Computed values

hybrid DFT (HSE06) run on tetragonal KH4F5 in #88 finished: theoretical least direct gap = 10.05 eV
r²SCAN+rVV10 run on BaMg2Sb2 in Pnma finished: volume = 31.4 Å³ per atom; vs observed: BaMg2Sb2 (P-3m1): volume = 31.92 Å³/atom (diffraction)
r²SCAN+rVV10 run on tetragonal CaBeSi in #129 finished: magnetic moment = 0.00 μB per atom
DFT (r2SCAN) run on RbBeVO4 in F-43m finished: volume = 16.0 Å³ per atom
r²SCAN+rVV10 run on rhombohedral AuBO3 in #148 finished: volume = 13.8 Å³ per atom
DFT (LDA) run on rhombohedral V2Mo5S13 in #146 finished: density = 5.05 g/cm³, states at Fermi level = 0.07 per eV per atom
DFT (r2SCAN) run on cubic Rb3NaMg4H12 in #229 finished: binding energy of a hydrogen-like donor = 24.67 meV, orbital radius of a hydrogen-like donor = 17.1 Å, static permittivity that screens a point charge = 17.6
VASP (PBEsol with hybrid band edges) run on Ge, doped with 10^20.35 cm⁻³ Ga, grown at 450 °C with 10^−3.5 bar of hydrogen (remark: in holes, at the solubility limit) finished: log10 of the doping limit per cm³ = 20.19
DFT (r2SCAN) run on HfCu4Al8 in I4/mmm finished: magnetic moment = 0.00 μB per atom
learned potential, on a structure that it relaxed and DFT didn't run on tetragonal LaOsIrP2 in #129, (112) surface plane finished: adsorption energy of N by a learned potential, on a structure that it relaxed and DFT didn't = -1.02 eV, adsorption energy of O by a learned potential, on a structure that it relaxed and DFT didn't = -0.50 eV, adsorption energy of N less that of O by a learned potential, on a structure that it relaxed and DFT didn't = -0.51 eV
DFT (r2SCAN) run on orthorhombic Ba2ThO4 in #55 finished: magnetic moment = 0.00 μB per atom
DFT (r2SCAN) run on hexagonal europic fluoride (EuF3) in #176 finished: density = 6.04 g/cm³, energy above competing phases = 26 meV/atom, cohesive energy = 5.17 eV/atom; vs observed: EuF3 (Pnma): density = 6.79 g/cm³